crystal	space group	system	expt.	theory	remark	result
KRbSn$_{2}$O$_{3}$	R$\bar{3}$m	-	-	DFT (LDA)	-	lowest q = 0 optical phonon frequency ν$_{opt}$ (minus sign if imaginary) -95.34 cm⁻¹
Cs$_{3}$Bi$_{2}$	C2/c	-	-	r2SCAN+rVV10	-	DOS near E$_{F}$ (about ±0.2 eV) 1.178 states/eV per atom
CrSBr	-	2D sheet	-	DFT-HSE06	-	theoretical band gap 2.04 eV
AlAs	-	+2.25% biaxial strain in the (001) plane	-	PET-OMat-S (machine-learned potential)	-	E$_{strain}$ 7.471 meV atom⁻¹; mean in-plane stress σ$_{∥}$ (positive = tensile) 2.256 GPa
TaNbCN	C2	-	-	DFT (LDA)	-	enthalpy of formation -1.08 eV atom⁻¹
SrHfO2	R3m	-	-	vdW-DF-C09	doubtful	electron effective mass 0.88 m_0
In$_{3}$PSb$_{2}$	I$\bar{4}$m2	+0.5% biaxial strain in the (001) plane	-	PBE+D3(BJ)	-	lowest q = 0 optical phonon frequency ν$_{opt}$ (minus sign if imaginary) 34.03 cm⁻¹
GeSi$_{2}$N$_{4}$	Imma	-0.8% biaxial strain in the (001) plane	-	GFN1-xTB (tight binding)	-	average volume per atom 9.3 A^3/atom
Hf$_{2}$RuNi	P4/mmm	-	-	DFT-PBEsol	-	average volume per atom 16.0 A^3/atom
TiGeO4	Cmmm	+2% biaxial strain in the (100) plane	-	DFT-PBE	without LO-TO splitting	highest Γ-point phonon frequency 737 cm⁻¹
ScSb$_{5}$O$_{12}$	R$\bar{3}$m	on the lattice of LaSb5O12	-	DFT-PBEsol	-	theoretical band gap 2.88 eV
WRu$_{3}$O$_{8}$	Cmmm	-	-	DFT-PBE	-	mass density 7.796 g/cc; average distance from each atom to its closest neighbor 1.947 Å; unit-cell parameter a 6.664 Å; cell length b 6.769 Å; cell length c 5.809 Å; average distance from the W site to its 6 nearest neighbors 1.960 Å
MgCdZn$_{2}$Se$_{4}$	Pm	-	-	MACE-MPA-0+D3(BJ) (machine-learned potential)	-	enthalpy of formation -0.79 eV atom⁻¹
SrLaInO4	I4mm	-	-	DFT-PBEsol	-	harmonic mean of the directional hole effective masses 0.709 m_0
Sn$_{2}$S$_{3}$Se	P2$_{1}$/m	-2.25% biaxial strain in the (001) plane	-	PET-OMat-S+D3(BJ) (machine-learned potential)	-	average volume per atom 23.0 A^3/atom
In$_{2}$O$_{3}$	C2/m	+1% biaxial strain in the (100) plane	-	DFT-r2SCAN	-	E$_{strain}$ 2.025 meV atom⁻¹; mean in-plane stress σ$_{∥}$ (positive = tensile) 2.537 GPa
Ta$_{2}$PbSi	Pmn2$_{1}$	-	-	DFT-PBEsol	-	theoretical band gap 0.00 eV
B1 YSb	-	-	-	MACE-MPA-0 (machine-learned potential)	-	polycrystalline shear modulus in the Voigt-Reuss-Hill approximation 35.42 GPa; isotropic Young's modulus in the Voigt–Reuss–Hill (VRH) scheme 88.38 GPa; elastic stiffness constant C$_{11}$ 139.0 GPa; elastic stiffness constant C$_{12}$ 18.10 GPa; elastic stiffness constant C$_{44}$ 24.39 GPa; polycrystalline Poisson's ratio ν (Hill average) 0.248
GaInAlN$_{3}$	P3m1	-	-	PET-OMat-S (machine-learned potential)	-	lowest q = 0 optical phonon frequency ν$_{opt}$ (minus sign if imaginary) 112.0 cm⁻¹
Cu2Ru2AsSb	P4mm	-	-	PET-OMat-S (machine-learned potential)	-	average volume per atom 16.4 A^3/atom
VNbO$_{4}$	Cmmm	+3% biaxial strain in the (010) plane, other dimensions held	-	CHGNet 0.3.0 (machine-learned potential)	-	E$_{strain}$ 31.37 meV atom⁻¹; mean in-plane stress σ$_{∥}$ (positive = tensile) 14.20 GPa
NbSn$_{3}$S$_{8}$	R$\bar{3}$m	-	-	DFT-r2SCAN	-	average volume per atom 23.5 A^3/atom
CeTe	Fm$\bar{3}$m	+1.5% biaxial strain in the (001) plane	-	DFT-PBEsol	doubtful	DOS near E$_{F}$ (about ±0.2 eV) 3.981 states/eV per atom
CoCdZn4O6	R3	-	-	CHGNet 0.3.0 (machine-learned potential)	-	lowest q = 0 optical phonon frequency ν$_{opt}$ (minus sign if imaginary) 72.24 cm⁻¹
GaY$_{5}$N$_{6}$	P$\bar{6}$m2	-	-	MS2	-	harmonic mean of the directional hole effective masses 0.325 m_0
L12 Mg$_{3}$In	-	-	-	PET-MAD-S 1.6 (machine-learned potential)	without LO-TO splitting	highest Γ-point phonon frequency 249 cm⁻¹
ScB5N6	Cm	-	-	LAK	-	theoretical band gap 3.64 eV
CdAl$_{2}$SnSb$_{4}$	Cm	-	-	DFT-PBE	doubtful: it includes the strain energy of another functional's geometry	enthalpy of formation -0.06 eV atom⁻¹
Hf$_{2}$ZrTiO$_{8}$	P$\bar{4}$m2	-	-	DFT (LDA)	-	average volume per atom 13.0 A^3/atom
cubic PdSe$_{2}$	-	-1.2% uniaxial strain along [001]	unstrained PdSe2 (Pbca): volume = 21.20 Å³/atom (diffraction)	rev-vdW-DF2	-	average volume per atom 20.1 A^3/atom
Mg$_{2}$CdZn$_{3}$O$_{6}$	Cm	+1% biaxial strain in the (001) plane	-	DFT-PBEsol	-	maximum first-shell bond length around cadmium 2.166 Å; strain along the (001) plane normal -1.547 %
Na2ZnS2	Ibam	-	-	DFT-PBE	-	harmonic mean of the directional hole effective masses 0.736 m_0